CoNi2Cu (R3m); PBE; density of states within about 0.2 eV of the Fermi level 1.093 states/eV per atom; mean Fermi velocity 2.829 10⁵ m/s; spin polarisation near the Fermi level -66.54 %; largest spin moment on one atom 1.668 μB
tantalum disulphide (TaS2), free-standing 2D crystal; PBE; density of states within about 0.2 eV of the Fermi level 0.759 states/eV per atom
anhydrite (anhydrous calcium sulfate) (Cmcm), -0.8% isotropic strain within the (001) plane; r²SCAN; hole mass (harmonic mean over directions) 3.396 m_e; energy relative to the unstrained cell 1.275 meV/atom; mean in-plane stress, positive in tension -1.509 GPa
Ga4PAs2Sb (Pm), -1.2% isotropic strain within the (001) plane; PBE; longest distance from As to its first shell of neighbours 2.519 Å; strain normal to the (001) plane 0.556 %
H2SeO4 (P212121); r2SCAN+rVV10; computed band gap 4.20 eV
titanium(IV) oxide (TiO2) (Pbcn), constrained to the SnO2 lattice; PBEsol (remark: without LO-TO splitting); top optical phonon 700 cm⁻¹ [experiment: unstrained TiO2 (rutile, P42/mnm): highest zone-centre phonon 826 cm⁻¹ (Raman-active B2g mode)]
SiSn (P63mc); PBE (remark: doubtful: the gap is so narrow that the bands may be crossed or inverted); computed band gap 0.11 eV
Ti2S3Se (P3m1); LDA (remark: doubtful: it includes the strain energy of another functional's geometry); energy of formation -1.40 eV per atom
Ga3AlP2As2 (Amm2), under uniaxial strain of +2.4% in the [010] direction, other dimensions fixed; GFN1-xTB (tight binding); energy relative to the unstrained cell 4.382 meV/atom; uniaxial stress, positive in tension 2.543 GPa
Cu2PbSnS5 (P3m1); LDA; volume 18.1 Å³ per atom
HfZrSi2O8 (I-4m2), +3% isotropic strain within the (001) plane; PBE0@PBE; computed band gap 7.61 eV
GaAlAs2 (P3m1), under 1.5 GPa pressure; PBE; change in volume -2.205 %
cubic CsPbBr3 (Pm-3m), +0.8% uniaxial strain along [111]; GLLB-SC; hole mass (harmonic mean over directions) 0.202 m_e [experiment: unstrained CsPbBr3 (Pnma): hole mass 0.24 m_e (single crystal, angle-resolved photoelectron spectroscopy)]
CuScHfTiO6 (R3); r²SCAN (remark: doubtful); hole mass (harmonic mean over directions) 3.830 m_e
BaLa2FeO5 (P4/mbm); PBE+U; net moment 0.44 μB per atom
LuCdSn (F-43m); rSCAN; energy of formation -0.17 eV per atom
ZrPtS2Se2, free-standing 2D crystal, ε_biax = +0.75% in plane; GLLB-SC; hole mass (harmonic mean over directions) 0.632 m_e
NiTa2 (Fm-3m), uniaxially strained by +1.6% along [001]; PBE+rVV10L; density of states within about 0.2 eV of the Fermi level 1.256 states/eV per atom; energy relative to the unstrained cell 2.064 meV/atom; uniaxial stress, positive in tension 2.500 GPa
BaSrZr2O6 (Cmmm); r²SCAN; energy relative to the Amm2 structure -3.00 meV/atom
germanium(II) selenide (GeSe), free-standing 2D crystal, uniaxially strained in-plane by +2%, normal to a shortest lattice vector, remaining dimensions unchanged; r²SCAN; computed smallest direct gap 1.142 eV
InGa4AlAs6 (P3m1); PBE; computed band gap 0.22 eV
MgCd2ZnS4 (P3m1), under uniaxial strain of +1.6% in the [11-20] direction, other dimensions fixed; LDA; hole mass (harmonic mean over directions) 0.443 m_e
InGaSb2 (P3m1); LDA (remark: without LO-TO splitting); top optical phonon 212 cm⁻¹
Ba2HfVS6 (P-3m1); PBEsol; density 5.133 g/cm³; mean distance to the nearest neighbour 2.584 Å; lattice constant a 6.710 Å; lattice constant c 5.778 Å; mean distance from the Hf site to its 6 nearest neighbours 2.502 Å